Computed values

| formula | symmetry | system | method | remark | result | experimental value |
|---|---|---|---|---|---|---|
| tetragonal Hg₄MgSTe₄ | I4̄m2 | +1.5% biaxial strain parallel to (001) | PBEsol | doubtful: the gap is so narrow that the bands may be crossed or inverted | theoretical smallest valence-to-conduction band gap at the same k-point 0.136 eV | - |
| Cd3Mg4S6Se | R3m | - | HSE06 | - | theoretical smallest valence-to-conduction band gap at the same k-point 2.974 eV | - |
| gamma-dimagnesium silicate | - | - | r2SCAN+D3(BJ) | - | theoretical smallest valence-to-conduction band gap at the same k-point 6.086 eV | Mg2SiO4 (forsterite, Pnma): band gap = 7.8 eV |
| Sr5MgS6 | C2/m | - | OFR2 | - | theoretical smallest valence-to-conduction band gap at the same k-point 3.131 eV | - |
| Ca6ZrSe8 | Fm-3m | at 2 GPa | PBEsol0 | - | theoretical smallest valence-to-conduction band gap at the same k-point 3.037 eV | - |
| cubic zirconium palladium platinum germanide Zr₄PdPt₃Ge₄ | P4̄3m | - | HSE06 | - | theoretical smallest valence-to-conduction band gap at the same k-point 1.294 eV | - |
| trigonal Ga₃K₃S₃Te₂Se | P31m | lattice fixed to that of Tl₃Ga₃S₃Te₂Se | HSEsol+SOC | doubtful: a control may not isolate what it is meant to, or may not be quite as described | theoretical smallest valence-to-conduction band gap at the same k-point 0.748 eV | - |
| Na3PSe4 | Pmn21 | on the lattice of Ag3PSe4 | HSE06 | - | theoretical smallest valence-to-conduction band gap at the same k-point 2.479 eV | - |
| Na3TaS2Se2 | Fmm2 | - | HSE06 | - | theoretical smallest valence-to-conduction band gap at the same k-point 2.732 eV | - |
| orthorhombic barium strontium mercury antimonide BaSrHgSb₂ | Cmc2₁ | - | LMBJ | - | theoretical smallest valence-to-conduction band gap at the same k-point 0.500 eV | - |
| moganite (SiO2) | C2/c | - | SCAN+rVV10 | - | theoretical smallest valence-to-conduction band gap at the same k-point 6.712 eV | SiO2 (P42/mnm): optical gap = 8.75 eV (single crystal, 290 K, optical absorption threshold) |
| monoclinic PbSnGe₄S₂Te₄ | Cm | +3% biaxial strain parallel to (001) | HSE06 | - | theoretical smallest valence-to-conduction band gap at the same k-point 0.914 eV; strain-induced change in total energy 7.501 meV atom⁻¹; average in-plane stress (tensile positive) 1.401 GPa | - |
| MgLa2GeO6 | R-3 | - | HLE16 | doubtful | theoretical smallest valence-to-conduction band gap at the same k-point 2.007 eV | - |
| β-beryllium monoxide | - | - | TASK | - | theoretical smallest valence-to-conduction band gap at the same k-point 9.570 eV | BeO (wurtzite, P63mc): band gap = 10.6 eV |
| tetragonal CaS₂ (calcium disulphide) | I4/mcm | - | TPSS | - | theoretical smallest valence-to-conduction band gap at the same k-point 2.175 eV | - |
| zinc-blende ZnS | F4̄3m | under biaxial strain of +1% in the (111) plane, other dimensions fixed | HSE06 | - | theoretical smallest valence-to-conduction band gap at the same k-point 3.263 eV | unstrained ZnS (cubic, F-43m): band gap = 3.8 eV (single crystal) |
| tetragonal silver manganese indium telluride AgMn₂InTe₄ | I4̄2m | -1.5% biaxial strain parallel to (001) | HSE06 | - | theoretical smallest valence-to-conduction band gap at the same k-point 2.069 eV; highest spin moment of any atom 4.597 Bohr magnetons; strain-induced change in total energy 1.834 meV atom⁻¹; average in-plane stress (tensile positive) -0.603 GPa | - |
| rhombohedral magnesium mercury zinc sulfide MgHgZn₂S₄ | R3m | -1.2% biaxial strain parallel to (0001) | LDA | - | theoretical smallest valence-to-conduction band gap at the same k-point 0.788 eV | - |
| rhombohedral strontium nickel hydride SrNiH₆ | R3̄m | - | r2SCAN | - | theoretical smallest valence-to-conduction band gap at the same k-point 3.038 eV | - |
| rhombohedral cadmium magnesium oxide CdMg₃O₄ | R3m | - | HISS | - | theoretical smallest valence-to-conduction band gap at the same k-point 3.383 eV | - |
| Sc2AlN3 | P-3m1 | -1% biaxial strain in the (0001) plane | evGW0@PBEsol | - | theoretical smallest valence-to-conduction band gap at the same k-point 3.064 eV | - |
| monoclinic AsSeI | P2₁/m | - | TASK | - | theoretical smallest valence-to-conduction band gap at the same k-point 1.793 eV | - |
| SnGe3Si8 | P3m1 | - | HSE06 | - | theoretical smallest valence-to-conduction band gap at the same k-point 0.985 eV | - |
| KAg3Se2 | P-3m1 | - | r2SCAN50 | - | theoretical smallest valence-to-conduction band gap at the same k-point 5.148 eV | - |
| hexagonal Ca₃NBi | P6₃/mmc | - | rMGGAC | - | theoretical smallest valence-to-conduction band gap at the same k-point 1.198 eV | - |
| monoclinic PbBa₂SrTeSe₃ | Pm | - | GW (G0W0 from HSE06) | - | theoretical smallest valence-to-conduction band gap at the same k-point 3.355 eV | - |
| RbCsO | F-43m | - | HSE06 | - | theoretical smallest valence-to-conduction band gap at the same k-point 3.426 eV; median optical excitation energy 8.454 eV | - |
| BaCu2O2 | I41/amd | - | DSH+SOC | - | theoretical smallest valence-to-conduction band gap at the same k-point 3.403 eV | - |
| trigonal Pt₂TiSSe₅ | P3m1 | - | HSE06+D3(BJ) | doubtful | theoretical smallest valence-to-conduction band gap at the same k-point 0.581 eV | - |
| CsInCl2 | C2/c | on the lattice of CsInBr2 | HSE06 | - | theoretical smallest valence-to-conduction band gap at the same k-point 3.539 eV | - |
| Pb2CdS2Se | P-3m1 | at 2 GPa | r2SCAN | - | theoretical smallest valence-to-conduction band gap at the same k-point 1.080 eV | - |
| monoclinic InMgTlI₂Br₄ | C2 | - | TM | - | theoretical smallest valence-to-conduction band gap at the same k-point 2.373 eV | - |